Computed values

rhombohedral Ni16Sn15WO48 (space group R3, rhombohedral) was studied in r2SCAN+U, where its heat of formation equals -1.6 eV/atom.

monoclinic Na2Mn(SO4)2 (space group C2/c, monoclinic) was studied in r2SCAN+U+rVV10, where its heat of formation equals -1.9 eV/atom. In the lab, Na2Mn(SO4)2 (phase not stated) shows a formation enthalpy of -585.5 kcal/mol (298 K).

hexagonal Ce2Co12Si7 (space group P-6, hexagonal) was studied in r2SCAN, where its heat of formation equals -0.4 eV/atom.

Within r2SCAN+rVV10, orthorhombic Ag2SbTe3 (space group Immm, orthorhombic) is found to have a heat of formation of -0.1 eV/atom.

Within r2SCAN, Ti4C3 (space group Cmmm) is found to have a heat of formation of -0.9 eV/atom.

Within r2SCAN+rVV10, monoclinic Bi8RuSb3S16Br4 (space group C2/m, monoclinic) is found to have a heat of formation of -0.5 eV/atom.

Within r2SCAN+rVV10, Sn3Se4 (space group R-3m) is found to have a heat of formation of -0.4 eV/atom.

Within r2SCAN, GdRh2 (space group Fd-3m) is found to have a heat of formation of -0.7 eV/atom. Measurements on it find a formation enthalpy of -196.2 kJ/mol (powder, direct synthesis calorimetry).